Calculated properties

Q: What does HSE06 give for ZrAl2Ga [I4/mmm] (with the lattice vectors of ZrAl2Si)?
A: The electronic density of states near the Fermi level (within about 0.2 eV) is 0.224 states/eV per atom and the average vF is 8.906 10⁵ m/s.

Q: What does HSE12 give for CsKBr2 [R-3m]?
A: The lowest optical phonon frequency at Γ (imaginary shown as negative) is 57.60 cm-1.

Task: estimate the HSE06 result for InScGaY2N5 [Cm].
Answer: calculated minimum direct band gap 3.019 eV

Q: What does r²SCAN give for Y3Hg2Ga [P4/mmm]?
A: The formation enthalpy is -0.63 eV per atom.

Q: What does SOGGA11 give for In2Si [C2/m]?
A: The volume per atom is 24.3 Å^3/atom.

Q: What does PBEsol give for RbLiSe [P4/nmm] (remark: without LO-TO splitting)?
A: The highest-frequency Γ mode without LO–TO splitting is 359 cm-1.

Q: What does HSE06 give for Mg2CdZnO4 [P4mm]?
A: The calculated bandgap energy is 2.12 eV.

Task: estimate the LDA result for MgZrIrIn [F-43m] (+1.5% uniaxial strain along [110]).
Answer: calculated bandgap energy 0.64 eV

Task: estimate the MS1 result for La3PdAl3Si2 [P-62m].
Answer: formation enthalpy -0.71 eV per atom

Q: What does LDA give for TiSiC2 [R3m]?
A: The isotropic shear modulus μ (Hill approximation) is 66.10 GPa, the Hill-averaged Young's modulus is 178.9 GPa, the elastic constant C11 is 368.5 GPa, the elastic constant C12 is 122.6 GPa and the elastic constant C13 is 109.3 GPa.

Experimentally, BaZrO3 (Pm-3m) has an electronic permittivity of 4.
Q: What does LDA give for cubic BaZrO3 [Pm-3m]?
A: The average high-frequency dielectric constant is 4.919, the static refractive index n(0) averaged over directions is 2.218 and the birefringence Δn (ne − no) is 0.000.

Q: What does r2SCAN+rVV10 give for ScGeSe3 [Cmc21] (+1% biaxial strain in the (010) plane)?
A: The volume per atom is 24.2 Å^3/atom.

Q: What does HSE06 give for Ba4Cd2Bi3As [Cm]?
A: The directionally averaged hole effective mass (harmonic mean) is 0.233 m₀ and the E_mix (ref. Ba2CdBi2 and Ba2CdAs2, both Cmc21) is 6.664 meV atom⁻¹.

Task: estimate the r²SCAN result for ZrTa2W3 [P4/mmm] (with the lattice vectors of ZrTa2Nb3).
Answer: intrinsic resistivity at 300 K 21.1 uOhm cm

Task: estimate the MACE-MPA-0 (machine-learned potential) result for LaAuZn2Ga [I4mm].
Answer: elastic constant C44 33.62 GPa, Poisson's ratio (Voigt–Reuss–Hill average) 0.346, polycrystalline longitudinal sound velocity 3.447 km s⁻¹, vt (polycrystal) 1.672 km s⁻¹ and Debye temperature from elastic constants 203.3 K

Task: estimate the r²SCAN result for Ti3Si4C7 [R3m] (-2% (10-10) biaxial strain).
Answer: low-frequency dielectric constant 16.9

Q: What does DD-r2SCANH give for Cu2CdSiSTe2Se [Cm]?
A: The calculated minimum direct band gap is 1.311 eV.

Q: What does PBEsol give for Mg2CdZnTe4 [R3m]?
A: The Debye temperature from elastic constants is 180.4 K.

Q: What does PBEsol give for Sr2CdO3 [I4/mmm] (at 4 gigapascals)?
A: The volumetric strain is -3.605 %.

Task: estimate the r²SCAN result for SnGe7C4 [P3m1].
Answer: lowest optical phonon frequency at Γ (imaginary shown as negative) 45.31 cm-1

Q: What does AM05 give for NbCoSi [F-43m]?
A: The directionally averaged hole effective mass (harmonic mean) is 0.539 m₀, the isotropic shear modulus μ (Hill approximation) is 115.7 GPa, the Hill-averaged Young's modulus is 293.0 GPa, the elastic constant C11 is 366.8 GPa and the elastic constant C12 is 129.9 GPa.

Q: What does PBEsol give for V2Pd [P4/nmm]?
A: The formation enthalpy is -0.19 eV per atom.

Experiment gives unstrained ZrSi (Cmcm) a volume of 17.49 Å³/atom (diffraction).
Q: What does r²SCAN give for CrB-type ZrSi (+1% (010) biaxial strain)?
A: The volume per atom is 17.9 Å^3/atom.

When unstrained GaSb (F-43m) is measured, the thermal conductivity is 32 W/(m K) and the thermal conductivity is 40 W/(m K) (300 K). When unstrained GaSb (zincblende, F-43m) is measured, the thermal conductivity is 33 W/(m K) (298 K).
Task: estimate the r²SCAN result for GaSb (+2.4% (111) biaxial strain).
Answer: lowest optical phonon frequency at Γ (imaginary shown as negative) 209.3 cm-1, lattice thermal conductivity (κxx + κyy + κzz)/3 at 300 K 28.09 W/(m K), phonon thermal conductivity κph in the plane normal to c at 300 K 26.96 W/(m K), c-axis lattice thermal conductivity at 300 K 30.36 W/(m K) and orientation-averaged phonon thermal conductivity at 300 K for isotopically pure material 28.74 W/(m K)

Task: estimate the r²SCAN result for TaTiWSi6 [Fmm2].
Answer: electronic density of states near the Fermi level (within about 0.2 eV) 0.245 states/eV per atom

Task: estimate the PBEsol result for In2Ga2Sb3As [P3m1].
Answer: electronic density of states near the Fermi level (within about 0.2 eV) 0.082 states/eV per atom

Q: What does revTPSS give for CaZrB4 [P6/mmm]?
A: The calculated bandgap energy is 0.00 eV.

Task: estimate the MACE-MPA-0 (machine-learned potential) result for Sr2Ag2AsPO8 [Amm2].
Answer: volume per atom 15.3 Å^3/atom

Experiment gives unstrained Ba3SrNb2O9 (P63/mmc) a volume of 16.33 Å³/atom (diffraction).
Task: estimate the PBEsol result for Ba3SrNb2O9 [P-3m1] (-4.5% (10-10) biaxial strain).
Answer: volume per atom 14.7 Å^3/atom

Q: What does PBEsol give for MgYNO [Pmc21]?
A: The isotropic shear modulus μ (Hill approximation) is 42.26 GPa, the Hill-averaged Young's modulus is 113.2 GPa, the Poisson's ratio (Voigt–Reuss–Hill average) is 0.339, the polycrystalline longitudinal sound velocity is 6.439 km s⁻¹ and the vt (polycrystal) is 3.178 km s⁻¹.

Q: What does PET-OMat-S (machine-learned potential) give for YMn2Sn2 [I4/mmm] (remark: not the ground state)?
A: The lowest optical phonon frequency at Γ (imaginary shown as negative) is 73.86 cm-1.

Task: estimate the r²SCAN result for V3TiC2Ge2 [P3m1].
Answer: intrinsic resistivity at 300 K 36.8 uOhm cm